According to r2SCAN+rVV10, VIrRhCo [Pmmm] has a V/N of 12.6 Å³/atom.
At the DFT (PBEsol) level, tetragonal NpCuPO [P4/nmm] (+2.4% uniaxial strain along [001]) shows a mean lateral strain ε$_{lat}$ of -0.701 %.
According to hybrid DFT (HSE06), rhombohedral common salt (NaCl) [R3m] has a calculated minimum direct band gap of 6.228 eV. In the lab, NaCl (Fm-3m) shows a band gap of 8.8 eV (single crystal, approximate, from Wannier-Mott exciton series limit).
According to SevenNet-l3i5 (machine-learned potential), orthorhombic Co$_2$PtNi [Amm2] (-1.5% biaxial strain in the (100) plane) has a V/N of 11.9 Å³/atom.
At the DFT (PBEsol) level, monoclinic MgCdZn$_4$S$_6$ [Cm] shows a formation energy per atom of -0.88 eV/atom.
According to HSE03, tetragonal mercury(II) sulfide (HgS) [I-4m2] (remark: doubtful: the gap is so narrow that the bands may be inverted) has a conduction-band effective mass of 0.02 m₀. As measured, HgS (β, F-43m) has an electron mass of 0.028 m_e.
According to DD-RSH-CAM, α-germanium(II) selenide (-1.5% uniaxial strain along [010]) has a calculated minimum direct band gap of 1.213 eV. As measured, unstrained GeSe (Pnma) has a smallest direct gap of 1.15 eV (single crystal, room-temperature absorption).
According to DFT (r2SCAN), monoclinic AgBiTe [C2/c] has a Debye temperature derived from elastic moduli of 139.8 K.
At the DFT (r2SCAN) level, PdNi3GeSi3 [R3] shows an a of 6.458 angstrom, a c of 8.205 angstrom, a theoretical density of 7.385 g cm⁻³, a mean distance to the closest neighbouring atom of 2.383 angstrom, a shortest Pd–neighbor distance in the first coordination shell of 2.482 angstrom and a longest center-to-vertex distance in the Pd coordination polyhedron of 2.884 angstrom.
According to DFT (r2SCAN), Ta2Zn3Al3 [Pmmm] has a V/N of 15.1 Å³/atom.
At the HISS level, tetragonal Ta$_2$Ag$_9$Ni [P4/mmm] shows a calculated band-gap energy of 0.00 eV.
According to DFT (PBEsol), tetragonal Ag$_6$CdGa [P4/mmm] has a formation energy per atom of -0.05 eV/atom.
At the r2SCAN+D3(BJ) level, V2MoSe6 [P-1] (P-1 order) shows a DOS near E$_F$ (about ±0.4 eV) of 0.462 states/eV per atom and an energy per atom referenced to the C2/m atomic arrangement of 22.47 meV per atom.
According to r2SCAN+rVV10, tetragonal CuMn$_2$InS$_4$ [I-42m] has a total magnetic moment per atom of 0.00 μB/atom.
According to PET-OMat-S (machine-learned potential), trigonal AlGeP [P3m1] has a V/N of 21.9 Å³/atom.
At the DFT (r2SCAN) level, rhombohedral Ag$_3$AsO$_3$ [R3c] (+1.5% biaxial strain in the (0001) plane, other dimensions held) shows a calculated minimum direct band gap of 2.380 eV.
At the SevenNet-0 (machine-learned potential) level, trigonal SnCd$_3$STe$_3$ [P3m1] (+0.8% biaxial strain in the (11-20) plane) shows an energy relative to the unstrained structure of 0.343 meV per atom and a mean in-plane stress σ$_∥$ (positive = tensile) of 0.189 GPa.
According to GW (G0W0@r2SCAN), orthorhombic Ba$_2$HgAs$_2$ [Cmc2$_1$] (-2.4% biaxial strain in the (001) plane, other dimensions held) has a calculated band-gap energy of 0.60 eV.
At the DFT (r2SCAN) level, tetragonal V$_2$CoNi$_3$ [P4/mmm] shows a total magnetic moment per atom of 0.49 μB/atom.
At the SOGGA11 level, Sn5SSe3Te [I4mm] (-1% uniaxial strain along [001]) shows an energy relative to the unstrained structure of 1.724 meV per atom and a σ$_{uniaxial}$ (tensile > 0) of -1.843 GPa.
At the rVV10 level, C7H7NO3Se [P-1] shows a V/N of 10.1 Å³/atom.
According to rVV10, triclinic C$_8$H$_5$FN$_2$O$_6$ [P-1] has a formation energy per atom of -0.37 eV/atom.
At the DFT (r2SCAN) level, rhombohedral Sc$_4$Ir$_2$Zn [R-3m] shows a V/N of 19.1 Å³/atom.
At the PET-MAD-S 1.6 (machine-learned potential) level, Y2ZnSb4 [P-4m2] shows a formation energy per atom of -0.80 eV/atom.